Computed values

Calculations on ZrS2 [P63mc] with DFT-LDA yield an atomic volume of 21.3 Å³/atom.
With DFT (r2SCAN), we obtain for FeCr2 [Cmcm, orthorhombic] an atomic volume of 11.3 Å³/atom.
With DFT (PBEsol), we obtain for InB4N3P2 [R3m, rhombohedral] an atomic volume of 10.0 Å³/atom.
With MACE-MPA-0 (machine-learned potential), we obtain for WP [P63/mmc] an atomic volume of 14.5 Å³/atom. In experiments on WP (Pnma), the volume is 14.39 Å³/atom (diffraction).
Calculations on PtPdSn4 [P4/mmm] with DFT (r2SCAN) yield an atomic volume of 22.8 Å³/atom.
Calculations on Mo4W5 [I4/mmm, tetragonal] (ε_[110] = +3%, uniaxial) with DFT (r2SCAN) yield an atomic volume of 16.1 Å³/atom.
Calculations on La2AsN [Fd-3m, cubic] with DFT (r2SCAN) yield an atomic volume of 23.6 Å³/atom.
With DFT (PBEsol), we obtain for Mg2GeSiN4 [I-42m] an atomic volume of 11.1 Å³/atom.